Computed values

* fluorite-type CoSi2 (space group Fm-3m): r2SCAN-L mean atomic volume 12.7 Å³ per atom; vs experiment: volume 12.87 Å³/atom (diffraction)